Compound & Symmetry & System & lab value & Theory & Volume [Å³ per atom] \\
\hline
In$_2$Sc$_3$P$_5$ & C2/m & - & - & r2SCAN+D3(BJ) & 19.4 \\
BaAlAu2Ga & I-4m2 & - & - & HSE06 & 23.4 \\
TlAsS$_2$ & R3m & - & TlAsS2 (P21/c): volume = 25.61 Å³/atom (diffraction) & r2SCAN+SOC & 23.3 \\
Sr$_2$TeI$_2$ & R-3m & - & - & optB88-vdW & 42.4 \\
Ga$_4$SnSb$_2$Te & I-42m & - & - & MS0 & 29.0 \\
TaW$_2$B$_6$ & R-3m & uniaxially strained by -1.5% along [11-20] & - & mBEEF & 8.7 \\
Pt$_5$Pd & P4/mmm & - & - & MS1 & 14.7 \\
RuGe$_2$ & I4/mcm & - & - & r2SCAN & 15.5 \\
silicon carbide & Imm2 & +0.75% (010) biaxial strain & unstrained SiC (R3m): volume = 10.35 Å³/atom (diffraction) & GFN1-xTB (tight binding) & 11.7 \\
Be$_2$ZnAs$_2$ & P3m1 & - & - & r2SCAN & 18.3 \\
Mg$_3$GeN$_3$ & R-3 & - & - & PET-MAD-S 1.6 (machine-learned potential) & 13.2 \\
TiNbGe & P-62m & - & - & PBEsol & 16.1 \\
Ba$_2$SrCaAg & P4/mmm & - & - & r2SCAN+SOC & 51.7 \\
CoPd$_7$ & I4/mmm & - & - & HSE06 & 14.8 \\
MgPt$_2$Co & C2/m & - & - & SOGGA & 13.8 \\
In2GaAlAs4 & R3m & - & - & PBEsol & 25.4 \\
GdIr$_2$Ga$_2$ & I4/mmm & uniaxially strained by -1% along [001] & - & HSE06 & 17.9 \\
LaY$_3$Fe$_4$C$_4$ & I4mm & - & - & vdW-DF3-opt1 & 14.9 \\
KTaN2 & I-42d & - & - & r2SCAN & 18.3 \\
HfZrIn & P4/nmm & - & - & rMS-RPBEl & 23.0 \\
RbMgP$_3$O$_6$ & R3 & - & - & MACE-MPA-0 (machine-learned potential) & 17.2 \\
wurtzite indium antimonide & - & -4.5% (0001) biaxial strain & unstrained InSb (F-43m): volume = 34.12 Å³/atom (diffraction) & PBEsol & 32.5 \\
ZrPd$_2$Au & I4/mmm & at a pressure of 5 GPa & - & PET-OMat-S (machine-learned potential) & 16.6 \\
Ga5P4Sb & Imm2 & -0.5% biaxial strain in the (100) plane & - & HSE06 & 21.7 \\
wurtzite gallium phosphide & P6$_3$mc & +1.5% (10-10) biaxial strain & unstrained GaP (F-43m): volume = 20.24 Å³/atom (diffraction) & r2SCAN+D3(BJ)-ATM & 20.5 \\
cubic barium stannate & - & - & volume = 13.87 Å³/atom (diffraction) & r2SCAN+SOC & 14.1 \\
Li4CuNCl2 & Immm & - & - & MACE-MPA-0+D3(BJ) (machine-learned potential) & 15.0 \\
Zr$_2$Ge & I4/mcm & - & - & BEEF-vdW & 20.2 \\
Zn4TeS3 & P63mc & - & - & PBEsol & 21.2 \\
Ba$_2$Ir$_2$RhAuB$_4$ & C222 & - & - & SCAN+rVV10 & 17.3 \\
Ga$_2$Al$_4$P$_3$As$_3$ & P-4m2 & - & - & SOGGA & 21.4 \\
Y$_4$As$_3$N & Pm-3m & - & - & optB86b-vdW & 22.1 \\